First-principles data

AlZnNa2F7 weberite by a hybrid's calculation of manganese's light (HSE06 ΔSCF on r2SCAN+U's structure, scaled to measurement) → energy of Mn²⁺'s emission 2.1 eV